Q: What does DFT-PBE give for Bi_Te^0 (next to 3 Bi) in a sheet of BiGeSbTe4 (supercell size: 28 atoms) (remark: doubtful)?
A: The WF is 5.12 eV.

Q: What does DFT-PBE give for the (10-10) surface of Al2InN3 (P-3m1) (t_film = 13.1 Å)?
A: The WF is 4.44 eV.

Q: What does DFT (LDA) give for the (100) surface of BCo3 (Pnma) (t_film = 7.6 Å)?
A: The WF is 4.88 eV.

Q: What does r2SCAN+SOC give for a freestanding sheet of CuO2Sn (P4mm) (N = 3 layers)?
A: The WF is 5.18 eV.

Q: What does DFT-PBEsol give for the (100) surface of WCu (P4/nmm) (7.9 Å film)?
A: The WF is 4.12 eV.

Task: estimate the DFT-PBEsol result for a (10-10)-oriented slab of Pd (t ≈ 9 Å, outermost Pd atoms replaced with Cu).
Answer: WF 4.89 eV

Task: estimate the DFT-PBE result for the (10-11) surface of Al4Co (R-3m) (t_film = 9.8 Å).
Answer: WF 4.07 eV

Task: estimate the DFT-PBEsol result for the (110) surface of CoNbPb (F-43m) (t_film = 10.6 Å).
Answer: WF 4.34 eV

Q: What does DFT (LDA) give for a freestanding sheet of CuTe?
A: The WF is 4.66 eV.

Q: What does DFT-r2SCAN give for the (001) surface of orthorhombic Ca2Sn (t_film = 19.2 Å)?
A: The WF is 3.28 eV.

Q: What does DFT-PBE give for a (100)-oriented slab of AlGaLa (~13 Å thick, indexed on the ordered crystal's axes, outermost Al replaced by Sn)?
A: The WF is 3.20 eV.

Task: estimate the DFT-PBEsol result for the (001) surface of aurostibite (AuSb2) (t_film = 10.0 Å).
Answer: WF 4.32 eV

Q: What does DFT-PBE give for the (110) surface of Ti2GaAl (Pmmm) (6.9 Å film)?
A: The WF is 4.06 eV.

Task: estimate the DFT-r2SCAN result for Cl_S (site 1 of 5) in a sheet of S10Sn4Ti (with 5% chlorine).
Answer: WF 5.66 eV

Q: What does DFT-PBEsol give for a sheet of TaTi2Se6?
A: The WF is 5.03 eV.

Task: estimate the DFT-PBEsol result for the (100) surface of CoFe (Cmmm) (t_film = 8.4 Å).
Answer: WF 4.23 eV

Task: estimate the DFT-PBEsol result for the (001) surface of Au2Mn (I4/mmm) (t_film = 17.4 Å).
Answer: WF 4.95 eV

Task: estimate the DFT-PBE result for the (110) surface of Zr2CN (P4/mmm) (9.2 Å film).
Answer: WF 2.93 eV

Task: estimate the PW91 result for the (11-20) surface of PtTe (R-3m) (t_film = 6.0 Å).
Answer: WF 4.57 eV

Task: estimate the DFT-PBEsol result for the (110) surface of AlPdZn (F-43m) (t_film = 8.3 Å).
Answer: WF 4.11 eV

Task: estimate the DFT (LDA) result for the (11-20) surface of ordered FeSe0.5Te0.5 (P-6m2) (t_film = 4.0 Å).
Answer: WF 5.12 eV

Q: What does PBE+D3 give for Zn_In (site 2 of 3) in a sheet of GaIn5S6 (1 of 15 replaced) (remark: doubtful)?
A: The WF is 6.03 eV.

Q: What does WC give for the (110) surface of LaSb2 (Cmce) (t_film = 8.9 Å)?
A: The WF is 3.26 eV.

Q: What does DFT-r2SCAN give for Ge_Si in a sheet of SiSnTe (with 25% germanium)?
A: The WF is 4.92 eV.

Task: estimate the SCAN result for a (111)-oriented slab of Ir3Zr (~9 Å thick).
Answer: WF 4.80 eV

Q: What does DFT (LDA) give for a sheet of SnGeBiSb3Se8 (remark: doubtful)?
A: The WF is 5.54 eV.

Q: What does DFT-PBEsol give for the (110) surface of CsCl-type AlNi (t_film = 14.3 Å)?
A: The WF is 4.84 eV.
In experiments on it, the work function is 4.81 eV (CsCl structure (B2), (110) face, photoemission low-energy cutoff).

Q: What does DFT (LDA) give for the (100) surface of InN5Sc2Y2 (C2/m) (t_film = 18.8 Å)?
A: The WF is 3.36 eV.

Q: What does DFT-PBEsol give for the (100) surface of CdLa2Rh2 (P4/mbm) (t_film = 7.6 Å)?
A: The WF is 2.53 eV.

Q: What does r2SCAN+rVV10 give for the (001) surface of CNaO2 (P2_1/c) (t_film = 20.8 Å)?
A: The WF is 4.55 eV.

Q: What does r2SCAN+SOC give for the (10-10) surface of MoNbAs2 (P-3m1) (14.4 Å film)?
A: The WF is 4.65 eV.

Q: What does DFT-PBEsol give for the (11-20) surface of AlN2W (P3m1) (t_film = 8.9 Å)?
A: The WF is 3.71 eV.